Computed values

When Zn2SnGeO6 (R3) (+1.6% biaxial strain in the (10-10) plane) is calculated with HSE06@PBE, the calculated band gap E_g is 2.99 eV.
When nitratine (NaNO3) (R-3c, no. 167) (biaxial ε_∥ = -0.75%, (0001) plane) is calculated with RPBE, the calculated E_g^dir is 3.357 eV.
When Ba1 O6 Sn1 Sr1 Zr1 (F-43m, no. 216) is calculated with GGA-PBEsol, the atomic volume is 14.0 Å³ per atom.
We ran PET-MAD-S 1.6 (machine-learned potential) on F12 Ga1 Rb4 V1 (P-3m1, no. 164) and found that its compression modulus is 21 GPa.
We ran GGA-PBEsol on GeSi5N8 (I-4) (+1.6% biaxial strain in the (001) plane) and found that its unit cell dimension a is 6.604 Å, its c is 6.431 Å, its D_calc is 3.849 g/cm3, its avg. NN distance r_NN is 1.759 Å, its smallest first-neighbour distance of silicon is 1.744 Å and its distance from silicon to the furthest atom in its first coordination sphere is 1.772 Å.
We ran r²SCAN on low-temperature monoclinic BaBiO3 (P21/c, no. 14) and found that its ⟨d⟩ from the Ba site to its 8 NNs is 2.936 Å.
When Cd1 Hg1 S1 Se1 (R3m, no. 160) (pressurized to 1 GPa) is calculated with Stillinger-Weber (force field), the atomic volume is 26.0 Å³ per atom.
When In1 N2 Y1 (P4/mmm, no. 123) is calculated with MACE-MPA-0 (machine-learned potential), the compression modulus is 148 GPa.
We ran GGA-PBE on In2Ga5As7 (P1) (-2.4% biaxial strain in the (100) plane) (remark: doubtful: it relaxed to a cell whose proportions differ from the given one's by over 8%) and found that its calculated band gap E_g is 0.00 eV.
We ran PBE+D3 on Cs2Se (P63/mmc) and found that its G_H is 8.09 GPa, its Young's modulus E in the Hill approximation is 20.56 GPa, its elastic stiffness coefficient c11 is 29.40 GPa, its elastic stiffness coefficient c12 is 17.51 GPa and its elastic stiffness coefficient c13 is 6.19 GPa.
We ran r²SCAN on a nanosheet of O4 S1 Sn1 and found that its ionisation energy is 8.30 eV.
We ran PBE0@PBE on a nanosheet of Te2 W1 and found that its ionisation energy is 5.17 eV.
We ran GGA-PBEsol on Zn4S2SeTe (P3m1) (+4.5% uniaxial strain along [0001], other dimensions held) and found that its avg. NN distance r_NN is 2.433 Å, its smallest first-neighbour distance of zinc is 2.382 Å and its distance from zinc to the furthest atom in its first coordination sphere is 2.706 Å.
We ran GGA-PBEsol on Ni2 Pd1 (P-3m1, no. 164) and found that its elastic stiffness coefficient c12 is 155.6 GPa, its elastic stiffness coefficient c13 is 134.3 GPa, its elastic stiffness coefficient c33 is 368.0 GPa, its elastic stiffness coefficient c44 is 82.05 GPa and its largest local magnetic moment (spin contribution) is 0.736 Bohr magnetons.
When TaMoS2Te2 (P3m1) is calculated with rVV10, the D_calc is 7.139 g/cm3, the avg. NN distance r_NN is 2.591 Å, the unit cell dimension a is 3.484 Å, the c is 13.20 Å and the ⟨d⟩ from the Ta site to its 6 NNs is 2.661 Å.
When RuNbO4 (Cmmm) (+1% biaxial strain in the (001) plane) is calculated with GGA-PBEsol, the distance from niobium to the furthest atom in its first coordination sphere is 2.011 Å and the out-of-plane strain ε_⊥ for the (001) orientation is -1.491 %.
We ran WC on a nanosheet of Mo1 Se1 Te1 (remark: doubtful) and found that its ionisation energy is 5.57 eV.
When Bi1 Co1 Cu1 Sn1 (P3m1, no. 156) is calculated with GGA-PBEsol, the atomic volume is 18.3 Å³ per atom.
We ran GGA-PBEsol on Au5 Pd3 Sn8 (P-3m1, no. 164) and found that its atomic volume is 21.2 Å³ per atom.
When ordered W0.125Mo0.875N (Cm, no. 8) ((010) plane strained biaxially by +3%, remaining dimensions unchanged) is calculated with SevenNet-0 (machine-learned potential), the strain energy is 43.64 meV atom⁻¹ and the avg. in-plane stress (+ = tension) is 20.79 GPa.
Measurements on Al (Fm-3m) find a volume of 16.60 Å³/atom (diffraction). We ran PET-MAD-S 1.6 (machine-learned potential) on fcc Al and found that its atomic volume is 15.9 Å³ per atom.
In the lab, unstrained HfO2 (phase not stated) shows a smallest direct gap of 5.9 eV. When ferroelectric orthorhombic HfO2 (-0.8% uniaxial strain parallel to [010]) is calculated with HSE06@PBE, the calculated E_g^dir is 6.570 eV.
We ran rev-vdW-DF2 on a sheet of Sn4SSeTe2 (on the lattice of Ge4SSeTe2) (remark: doubtful) and found that its E_vac − E_F is 3.98 eV.
When RbAgNiF5 (Imma) is calculated with PBE+U, the atomic volume is 16.6 Å³ per atom.